Q: What does B3LYP give for CdCl2-type cobalt chloride?
A: The maximum site-projected spin moment is 2.646 μB.
Measurements on it find an ordered moment of 3.1 μB (rhombohedral, for Co, neutron diffraction).

Q: What does DFT-PBEsol give for LaBrCl2 in #6 (uniaxial strain ε = +3% along [100])?
A: The theoretical band-gap energy is 3.63 eV.

Q: What does DFT-PBEsol give for scandium niobate (ScNbO4) in #4?
A: The ⟨d_NN⟩ (Sc site, 7-fold coordination) is 2.150 Å.

Q: What does DFT (LDA) give for half-Heusler yttrium platinum bismuthide (remark: without LO-TO splitting)?
A: The highest phonon wavenumber at q = 0 (without LO–TO splitting) is 172 1/cm.

Task: estimate the MACE-MPA-0 (machine-learned potential) result for Al2GaYN4 in #8.
Answer: mean atomic volume 12.8 Å³/atom

Task: estimate the LDA+U result for lithium iron phosphate (LiFePO4) in #148 ((0001) in-plane biaxial strain of +4.5%) (remark: not the ground state).
Answer: net magnetic moment μ 0.00 μB/atom
In experiments on unstrained LiFePO4 (orthorhombic olivine, Pnma), the saturation moment per atom is 0.6286 μB (single crystal, in a saturating field, 5 K, pulsed-field magnetization).

Task: estimate the SevenNet-l3i5 (machine-learned potential) result for diplatinum silicide (Pt2Si) in #225 (remark: without LO-TO splitting).
Answer: highest phonon wavenumber at q = 0 (without LO–TO splitting) 280 1/cm

Task: estimate the LDA (VWN) result for a sheet of CrOCl (+0.8% biaxial strain in its plane).
Answer: net magnetic moment μ 1.00 μB/atom

Q: What does PBE+D3(BJ) give for ordered ZrW0.5Mo0.5S4 in #156 (at 3 gigapascals)?
A: The mean atomic volume is 18.3 Å³/atom.

Task: estimate the DFT-PBEsol result for GaIn2N2As in #44.
Answer: formation energy per atom -0.08 eV/atom

Task: estimate the DFT-PBEsol result for Zn2CaP2 in #164 ((0001) in-plane biaxial strain of +1%) (remark: doubtful).
Answer: low-frequency dielectric constant 19.4

Task: estimate the DFT-r2SCAN result for Zn2Mg5Se7 in #71.
Answer: crystallographic density D_x 4.783 g cm⁻³, average nearest-neighbor distance ⟨d_NN⟩ 2.697 Å, lattice parameter along the a axis 3.836 Å, cell length b 5.429 Å, cell parameter along the c axis 26.84 Å and ⟨d_NN⟩ (Se site, 6-fold coordination) 2.713 Å